Calculated properties

r2SCAN+rVV10 run on monoclinic Cs2 Lu1 Mg2 Sc1 Se6 in P21/c, (100) facet finished: VBM depth below vacuum (semi-local functional) = 3.36 eV, depth of the conduction band minimum below the vacuum level in semilocal DFT = 1.00 eV
G₀W₀@r2SCAN run on ZnCN2 in I-42d finished: theoretical G₀W₀ quasiparticle band gap = 5.63 eV [measured: band gap 4.32 eV (indirect gap)]
r²SCAN run on NbOs in P4/mmm finished: formation energy per atom = -0.2 eV atom⁻¹
derived from HSE06, and from the study of self-trapping (r2SCAN, with the carrier's self-interaction removed), with any spin-orbit correction run on triclinic Cl8 Ge1 H8 S8 Zn7 in P1 finished: theoretical band gap (including any spin-orbit correction) minus the self-trapped hole level depth = 1.78 eV
derived from HSE06, and from the study of self-trapping (r2SCAN, with the carrier's self-interaction removed), with any spin-orbit correction run on Ga4(OH)8Cl3F in P1 finished: theoretical band gap (including any spin-orbit correction) minus the self-trapped hole level depth = 1.31 eV
r²SCAN run on rhombohedral intermetallic Ti3Co4Ga in R-3m finished: site magnetic moment (max.) = 1.29 Bohr magnetons, magnetization = 0.34 T, modulus of the electron spin polarization P(EF) = 100 %, energy of the lowest non-ferromagnetic order relative to the ferromagnetic state = 67 meV per magnetic atom
the study of doping limits (r2SCAN, against HSE06's band edges) run on cubic As3 In4 P1 in P-43m finished: p-type pinning level E_pin − E_VBM = -0.52 eV, n-type dopability limit below the conduction-band minimum (CBM) = -1.23 eV
rev-vdW-DF2 run on tetragonal tantalum niobium rhenium selenide (Ta4NbRe2Se2) in I4/mmm finished: total magnetic moment per atom = 0.0 Bohr magnetons per atom
r²SCAN run on monoclinic B4 K2 Mg5 N8 in C2/c finished: K0 = 51 GPa
r2SCAN+rVV10 run on trigonal C16 Ca4 Hg2 K1 Tl1 in P3m1 finished: total magnetic moment per atom = 0.0 Bohr magnetons per atom
r²SCAN run on Fe3Co2Si3 in P63/mcm finished: total magnetic moment per atom = 0.9 Bohr magnetons per atom
r2SCAN+rVV10 run on orthorhombic calcium terbium aluminum telluride (CaTbAlTe4) in Pnma finished: mean atomic volume = 35 A^3/atom
HSE run on Si5O4N4 in Pmc21 finished: theoretical electronic band gap = 6.5 eV
r²SCAN run on rhombohedral Hg2 S1 Te1 in R3m, (11-20) facet (remark: on (11−20), next to Hg and S) finished: H2 dissociation barrier starting from the gas-phase molecule at the r2SCAN level = 0.87 eV, final-state energy for H2 dissociation onto adjacent sites (r2SCAN) = 0.27 eV, r²SCAN transition state energy for dissociative chemisorption of H2 = 0.87 eV
r2SCAN+rVV10 run on tetragonal strontium bismuth oxide (Sr5Bi3O) in I4/mcm finished: site magnetic moment (max.) = 0.20 Bohr magnetons, magnetization = 0.00 T, energy of the lowest non-ferromagnetic order relative to the ferromagnetic state = -7 meV per magnetic atom
r²SCAN run on tetragonal rhenium gold aluminum silicide (Re2Au5Al2Si2) in I4/mmm finished: theoretical electronic band gap = 0.0 eV